DFT results

Within vdW-DF, Li6AsBi (Amm2, orthorhombic) is found to have a volume per atom of 19.5 Å^3/atom. the (110) In2SeS surface (Pmn21, orthorhombic) (film thickness 3.8 Å) was studied in PBEsol+D3(BJ), where its calculated minimum direct energy gap equals 1.029 eV. A substitutional Ge impurity at the As site in BaRu2AsP (I4mm, tetragonal) (sublattice concentration 1/5) was studied in DFT (r2SCAN), where its N(E) within ~0.4 eV of E_F equals 0.363 states/eV per atom. Sc8BiSb3S4 (Fmm2, orthorhombic) was studied in vdW-DF3-opt2, where its formation enthalpy equals -1.45 eV per atom. manganese aluminum boride MAB phase (Cmmm, orthorhombic) was studied in DFT-PBEsol, where its a-axis lattice constant equals 2.876 Å, its lattice parameter b equals 11.02 Å, its lattice parameter c equals 2.804 Å, its density equals 5.923 g/cm³, its nearest-neighbor distance averaged over all atoms equals 1.996 Å and its Al–neighbour distance averaged over the 2 closest atoms equals 2.266 Å. As measured, it has a = 2.92, b = 11.08, c = 2.89 Å (diffraction, on the paper's own axes). SnGe (R3m) was studied in SOGGA, where its N(E) within ~0.4 eV of E_F equals 0.105 states/eV per atom. A neutral Ga antisite on the In site in Ba-In-Ga compound BaIn4Ga3 (P4/mmm, tetragonal) (32-atom cell, μ_i = μ_i(pure element)) was studied in PET-OMat-S (machine-learned potential), where its ΔE_f equals 0.01 eV. TiNbSe4 (titanium niobium selenide) (C2/m, monoclinic) was studied in GFN1-xTB (tight binding), where its calculated energy band gap equals 0.00 eV. Within MACE-MPA-0 (machine-learned potential), AuTaS3 (gold tantalum sulfide) (Cmcm, orthorhombic) is found to have a volume per atom of 19.0 Å^3/atom. In7GaPAs7 (P1) was studied in DFT (r2SCAN), where its calculated max. energy gap near E_F equals 0.202 eV and its calculated gap between the highest occupied and lowest unoccupied levels equals 0.202 eV. Within DFT (r2SCAN), the Ti-Fe-Ni-Al compound TiFeNiAl (F-43m, cubic) is found to have a N(E) within ~0.4 eV of E_F of 0.442 states/eV per atom, a spin polarization near the Fermi level of 53.41 % and a max. atomic spin moment m_s of 1.178 μ_B. The (001) face of Zr-Pd-In compound ZrPdIn2 (Cmcm, orthorhombic) (film thickness 3.5 Å) was studied in optB88-vdW (remark: doubtful: it includes the strain energy of another functional's geometry), where its surface energy γ equals 1.39 J m-2. A substitutional Co impurity at the Pb site in alpha-lead dioxide (sublattice concentration 1/8) was studied in DFT-PBEsol (remark: doubtful: the moment doesn't fit the electron count, so bands are partly filled on this k-mesh), where its M_tot per cell equals 1.194 μ_B and its max. atomic spin moment m_s equals 0.754 μ_B. The neutral S vacancy (next to 2 Sn and 1 V) in VSnPtS6 (vanadium tin platinum sulfide) (Cm, monoclinic) (27-atom simulation cell) was studied in HSE06+D3(BJ), where its N(E) within ~0.4 eV of E_F equals 0.008 states/eV per atom, its M_tot per cell equals 5 μ_B and its max. atomic spin moment m_s equals 1.819 μ_B. Within DFT-PBEsol, Cl substituting for S (4-fold site) in RuCo8S8 (I4/mmm) (1 in 16) is found to have a N(E) within ~0.4 eV of E_F of 0.550 states/eV per atom. The (001) face of Ca2ZnO3 (calcium zinc oxide) (Immm, orthorhombic) (film thickness 14.5 Å) was studied in DFT (r2SCAN), where its calculated energy band gap equals 1.79 eV. Within DFT-PBEsol, C substituting for N (site 1 of 7) in Ga2Al5N7 (R3m) (14.3% C) (remark: doubtful) is found to have a M_tot per cell of 0.210 μ_B and a max. atomic spin moment m_s of 0.097 μ_B. Within DFT-PBEsol, a substitutional Zr impurity at the Sc site in Sc-Co-Ga compound Sc2Co3Ga (R-3m, rhombohedral) (sublattice concentration 1/8) is found to have an a-axis lattice constant of 4.977 Å, a lattice parameter c of 11.45 Å, a ⟨d⟩ from the doped site to its 16 NNs of 2.890 Å and a volume change per atom of 0.227 %. The (11-20) face of Fe-Co compound Fe5Co (P-3m1, trigonal) (film thickness 5.9 Å) was studied in hybrid DFT (HSE06), where its vacuum work function equals 4.83 eV. Within DFT-PBEsol, the (10-10) face of Ta-W-Co compound TaWCo4 (P-3m1, trigonal) (film thickness 12.1 Å) is found to have a vacuum work function of 4.42 eV. InAlTe3 (Cc) was studied in TASK, where its calculated minimum direct energy gap equals 1.897 eV. Within OFR2, In6Al2As7Sb (P3m1, trigonal) is found to have a formation enthalpy of -0.31 eV per atom. A substitutional Hf impurity at the La site in La-Ir-Cu compound La2Ir2Cu (C2/m, monoclinic) (sublattice concentration 1/12) was studied in DFT (r2SCAN), where its a-axis lattice constant equals 9.477 Å, its lattice parameter b equals 5.809 Å, its lattice parameter c equals 4.279 Å, its ⟨d⟩ from the doped site to its 15 NNs equals 3.235 Å and its volume change per atom equals -1.608 %. Within HISS, the (110) Ba2HgAsBi surface (Cmc21, orthorhombic) (film thickness 9.2 Å) is found to have a calculated minimum direct energy gap of 1.111 eV. Within r²SCAN+D3(BJ), a substitutional S impurity at the Br site in H6AlO4Br (C2/c, monoclinic) (sublattice concentration 1/4) is found to have a M_tot per cell of 1 μ_B and a max. atomic spin moment m_s of 0.591 μ_B. Within hybrid DFT (HSE06), a substitutional Ag impurity at the Zn site in La-Zn-Ga compound La3Zn2Ga (P4/mmm, tetragonal) (sublattice concentration 1/8) is found to have a substitutional energy of 0.10 eV. Within r²SCAN+rVV10, a neutral Ge vacancy (site 1 of 3) in Ge3Sb2SeTe5 (Cm) (33-atom cell) is found to have a N(E) within ~0.4 eV of E_F of 0.271 states/eV per atom. Within hybrid DFT (HSE06), the (010) surface of CuP4 (P21/c) (7.3 Å film) is found to have a vacuum work function of 5.32 eV. The (110) face of Ag-Cu compound AgCu6 (Immm, orthorhombic) (film thickness 4.2 Å) was studied in PET-OMAD-S (machine-learned potential), where its surface energy γ equals 1.48 J m-2. Within rVV10, Rb3NaMo2O8 (rubidium sodium molybdenum oxide) (P-3m1, trigonal) is found to have a calculated max. energy gap near E_F of 4.580 eV and a calculated gap between the highest occupied and lowest unoccupied levels of 4.580 eV. Measurements on it find an optical gap of 4.84 eV (UV-vis-NIR diffuse reflectance edge). Within hybrid DFT (HSE06), the (11-20) surface of SrPuO4 (R-3m) (7.8 Å film) is found to have a net magnetization of 0.33 Bohr magnetons per atom. Within r²SCAN+D3(BJ)-ATM, Zn substituting for Ag (site 4 of 4) in Ag4HgGe2S7 (Cc) (1 in 8) (remark: doubtful: it includes the strain energy of another functional's geometry) is found to have a substitutional energy of -0.20 eV.